Simulation summary

At the DFT-r2SCAN level, SrCd4Sn2 [#65] shows a magnetic moment per atom of 0.00 μ_B/atom.
According to DFT-r2SCAN, chalcopyrite MgSnAs2 has a magnetic moment per atom of 0.00 μ_B/atom.
At the DFT-r2SCAN level, Ba2S3 [#109] shows a magnetic moment per atom of 0.00 μ_B/atom.
According to DFT-r2SCAN, monoclinic Nb6C5 [#12] has a magnetic moment per atom of 0.00 μ_B/atom.
According to DFT-r2SCAN, Sr3TeO6 [#14] has a magnetic moment per atom of 0.00 μ_B/atom.
When Fe (fcc, Fm-3m) is measured, the saturation moment per atom is 2.5 μB (film, metastable fcc, epitaxial, high-spin, lattice constant 3.65 A). According to DFT-r2SCAN, fcc Fe [#225] has a magnetic moment per atom of 2.81 μ_B/atom.
At the DFT-r2SCAN level, Li2MgGa [#216] shows a magnetic moment per atom of 0.00 μ_B/atom.
According to r2SCAN+D4, Y2Te3 [#166] has a magnetic moment per atom of 0.00 μ_B/atom.
At the DFT-r2SCAN level, Sc3AlO6 [#146] shows a magnetic moment per atom of 0.00 μ_B/atom.
At the DFT-r2SCAN level, orthorhombic perovskite SrZrO3 [#62] shows a magnetic moment per atom of 0.00 μ_B/atom.
At the DFT-r2SCAN level, Ti2Si [#140] shows a magnetic moment per atom of 0.00 μ_B/atom.
According to r2SCAN+rVV10, Cu3SnTe4 [I-42m] has a magnetic moment per atom of 0.00 μ_B/atom.
At the r2SCAN+rVV10 level, B2 CaO shows a magnetic moment per atom of 0.00 μ_B/atom.
At the DFT-r2SCAN level, LaRh2As2 [P4/nmm] (remark: the magnetic order is undecided) shows a magnetic moment per atom of 0.00 μ_B/atom.
According to DFT-r2SCAN, NdAu2Al2 [#129] (remark: 4f moments left out) has a magnetic moment per atom of 0.00 μ_B/atom.
At the DFT-r2SCAN level, Ca2Ni6P5 [#139] shows a magnetic moment per atom of 0.00 μ_B/atom.
According to DFT-r2SCAN, CuInW2O8 [#15] has a magnetic moment per atom of 0.00 μ_B/atom.
According to DFT-r2SCAN, Hf5Ga2C3 [#166] has a magnetic moment per atom of 0.00 μ_B/atom.
According to DFT-r2SCAN, Cu2GaAlSe4 [I-4] has a magnetic moment per atom of 0.00 μ_B/atom.
At the DFT-r2SCAN level, CaZn2 [#74] shows a magnetic moment per atom of 0.00 μ_B/atom.
According to r2SCAN+D4, Bi4Se3S3 [R3m] has a magnetic moment per atom of 0.00 μ_B/atom.
At the DFT-r2SCAN level, Y2Ga7 [#164] shows a magnetic moment per atom of 0.00 μ_B/atom.
At the DFT-r2SCAN level, beta-MoGe2 [I4/mmm] shows a magnetic moment per atom of 0.00 μ_B/atom.
At the DFT-r2SCAN level, benitoite-type BaSi4O9 shows a magnetic moment per atom of 0.00 μ_B/atom.
According to DFT-r2SCAN, tetragonal SiS2 [I-42d] has a magnetic moment per atom of 0.00 μ_B/atom.
According to r2SCAN+rVV10, BaCaGeS4 [#11] has a magnetic moment per atom of 0.00 μ_B/atom.
According to DFT-r2SCAN, Y6Cu2In [#71] has a magnetic moment per atom of 0.05 μ_B/atom.
At the DFT-r2SCAN level, La8Pb5Ge [#82] shows a magnetic moment per atom of 0.00 μ_B/atom.
At the r2SCAN+rVV10 level, Ca4As2O [#122] shows a magnetic moment per atom of 0.00 μ_B/atom.
In experiments on CrNi8 (alloy, Fm-3m), the saturation moment per atom is 0.0415 μB (5 K, SQUID magnetometry). According to r2SCAN+rVV10, CrNi8 [I4/mmm] has a magnetic moment per atom of 0.80 μ_B/atom.
According to DFT-r2SCAN, Ti6ZnIn [#187] has a magnetic moment per atom of 0.00 μ_B/atom.
At the DFT-r2SCAN level, Cu3Si [#194] shows a magnetic moment per atom of 0.00 μ_B/atom.